Calculated properties

formula  space group  functional  remark  bulk modulus B0 [GPa]  experimental value
ordered Cd₀.₂₅Hg₀.₇₅Se₀.₁₂₅S₀.₁₂₅Te₀.₇₅  R3m  Stillinger-Weber (force field)  -  46  -
Sn₃Se₄S₂  P-1  SevenNet-0+D3(BJ) (machine-learned potential)  -  32  -
Ga₂B₂SbP₃  Fmm2  PET-OMat-S (machine-learned potential)  -  95  -
ordered AlP₀.₇₅As₀.₂₅  Cm  PET-MAD-S 1.6 (machine-learned potential)  -  76  -
YSc₂In₂N₅  R-3m  PET-OMAD-S (machine-learned potential)  -  178  -
ordered In₀.₅Ga₀.₅Se₀.₇₅Te₀.₂₅  Pm  PET-MAD-S 1.6+D3(BJ) (machine-learned potential)  -  27  -
Hf2ZrNi3Al3  Amm2  PET-OMat-S (machine-learned potential)  -  136  -
YIrAl  Imma  PBEsol  -  144  -
Mo6C5  C2/m  MACE-MPA-0 (machine-learned potential)  -  259  -
BiSb₃Se₃Te₃  Pm  PET-OMat-S+D3(BJ) (machine-learned potential)  -  36  -
Ba3SrZr4O12  Pm  rigid-ion Morse (force field)  doubtful  181  -
tetragonal thallium indium ditelluride  I4/mcm  PET-OMat-S (machine-learned potential)  -  18  bulk modulus = 19.4 GPa (tetragonal TlSe-type (B37), powder, high-pressure synchrotron XRD)
Mg2Zn2SeTe3  Pm  PBEsol  -  44  -
ScNbO₄ (scandium niobate)  Pc  SevenNet-l3i5 (machine-learned potential)  -  110  -
Ag7AuZn8  Pm-3m  MACE-MPA-0 (machine-learned potential)  -  90  -
SiGeC2  P4/mmm  GFN1-xTB (tight binding)  -  205  -
ordered In₀.₄Ga₀.₆P  R3m  PET-OMAD-S+D3(BJ) (machine-learned potential)  -  77  -
ZnZrO3  C2/m  rigid-ion Morse (force field)  -  165  -
Be₃ZnS₂Te₂  R3m  PET-OMat-S+D3(BJ) (machine-learned potential)  -  72  -
ordered Hg₀.₁₂₅Zn₀.₈₇₅Se₀.₈₇₅S₀.₁₂₅  Pm  Stillinger-Weber (force field)  -  69  -
Na2H8AsPO10  Pm  SevenNet-0+D3(BJ) (machine-learned potential)  -  36  -
B3P2N  Cmc21  PBE  -  203  -
ordered Mg₀.₅Cd₀.₅Ga₂O₄  F-43m  SevenNet-l3i5 (machine-learned potential)  -  160  -
TaNbP2  Cm  PBE  -  196  -